Computed values

HfY$_{2}$As$_{3}$ (space group C2/m); PET-OMat-S (machine-learned potential); volume per atom 23 Å³/atom
GaLiK$_{2}$As$_{2}$ (space group Cmce); PBEsol; volume per atom 24 Å³/atom; vs experimental value: volume = 24.63 Å³/atom (diffraction)
Cd$_{2}$KRbP$_{2}$ (space group P$\bar{3}$m1); HSE06; volume per atom 29 Å³/atom
SnNiPd$_{2}$ (space group P4/mmm); SevenNet-l3i5 (machine-learned potential); volume per atom 16 Å³/atom
Pb$_{2}$Ba (space group Pnma); r²SCAN; volume per atom 39 Å³/atom
VTl$_{2}$Cl$_{3}$F$_{3}$ (space group Fmm2); PET-OMat-S (machine-learned potential); volume per atom 25 Å³/atom
Al$_{2}$PdCaGe (space group Fmm2); rMS-RPBEl; volume per atom 19 Å³/atom
Ni$_{2}$MnS$_{6}$ (space group C2/m); r²SCAN+rVV10; volume per atom 18 Å³/atom